formula & symmetry & case & experiment & method & remark & result \\
\hline
tetragonal Pd₂Be & I4/mmm, tetragonal & - & - & DFT-r2SCAN & - & bulk modulus B0 183 GPa \\
hexagonal EuIn₂As₂ & P6₃/mmc, hexagonal & - & - & r2SCAN+rVV10 & - & formation enthalpy -0.80 eV/atom \\
orthorhombic RbLiMgI₄ & I222, orthorhombic & - & - & DFT-r2SCAN & - & magnetic moment 0.00 μ_B/atom \\
rhombohedral KPdZr₂Te₆ & R3̄, rhombohedral & - & - & r2SCAN+rVV10 & - & formation enthalpy -0.82 eV/atom \\
hexagonal Ta₃C₂N & P6₃mc, hexagonal & - & - & DFT-r2SCAN & - & volume per atom 11.1 Å³ per atom \\
GdNi4As2 & P42/mnm & - & - & DFT-r2SCAN & - & volume per atom 14.0 Å³ per atom \\
orthorhombic CeMo₂Fe₁₀ & Immm, orthorhombic & - & - & DFT-r2SCAN & - & calculated bandgap energy 0.00 eV \\
tetragonal BaRhSi & P4/nmm, tetragonal & - & - & optB86b-vdW & - & exfoliation energy per unit area 38.0 meV/Å² \\
KNi2(PO4)2 & R-3 & - & - & DFT-r2SCAN & the magnetic order is undecided & largest local moment 1.40 μB; magnetization 0.21 T; abs((N_↑ − N_↓)/(N_↑ + N_↓)) at EF 76 %; energy of the lowest non-ferromagnetic order relative to the ferromagnetic state 0.0 meV per magnetic atom \\
rhombohedral KEuS₂ & R3̄m, rhombohedral & - & - & r2SCAN+rVV10 & - & shear modulus G 25.4 GPa; Young's modulus E 63 GPa \\
monoclinic K₂RuF₆ & C2/m, monoclinic & - & - & r2SCAN+rVV10 & - & largest local moment 1.15 μB; magnetization 0.00 T; energy of the lowest non-ferromagnetic order relative to the ferromagnetic state -1 meV per magnetic atom \\
Th5C2As4 & I4/m & - & - & DFT-r2SCAN & - & formation enthalpy -1.29 eV/atom \\
rhombohedral Fe₃VO₆ & R3, rhombohedral & - & - & r2SCAN+U & - & calculated Eg (direct) 1.11 eV \\
AlCrO3(AsO4) & P1 & - & - & r2SCAN+U & - & formation enthalpy -1.94 eV/atom \\
monoclinic La₂ThO₃I₃ & C2/m, monoclinic & - & - & r2SCAN+rVV10 & - & calculated bandgap energy 0.00 eV \\
tetragonal La₂MgNi₂ & P4/mbm, tetragonal & - & - & DFT-r2SCAN & - & theoretical density 6.15 g/cc; energy relative to competing phases -6 meV atom⁻¹; cohesive energy 4.02 eV/atom; Fermi-level density of states 0.71 per eV per atom \\
palmierite-type Ba3Nb2O8 & R-3m & - & - & r2SCANh & - & formation enthalpy -3.17 eV/atom \\
YFe4Ge2 & P42/mnm & - & YFe4Ge2 (Pnnm): ordered moment = 0.63 μB (polycrystal, for Fe, 1.5 K, neutron powder diffraction) & DFT-r2SCAN & - & largest local moment 2.70 μB; magnetization 1.09 T; abs((N_↑ − N_↓)/(N_↑ + N_↓)) at EF 31 %; energy of the lowest non-ferromagnetic order relative to the ferromagnetic state 52.9 meV per magnetic atom \\
orthorhombic Mn₄Fe₆C & Cmmm, orthorhombic & - & - & DFT-r2SCAN & - & shear modulus G 69 GPa; Young's modulus E 179 GPa \\
triclinic Na₂PdBr₅ & P1, triclinic & - & - & DFT-HSE06 & - & calculated Eg (direct) 0.87 eV \\
orthorhombic CsMnHfAsS₂ & Cmcm, orthorhombic & transition: Néel & - & r2SCAN linear response, mean field & - & mean-field T_N from linear-response exchange constants 669 K \\
Sc₂SnC MAX phase & - & - & - & DFT-r2SCAN & - & formation enthalpy -0.78 eV/atom \\
triclinic LiVTcO₅ & P1̄, triclinic & - & - & DFT-HSE06 & - & electronic band gap at the HSE06 level 1.64 eV \\
SmTlPb2 & P4/mmm & - & - & DFT-PBEsol & - & theoretical density 11.65 g/cc; Fermi-level density of states 0.31 per eV per atom \\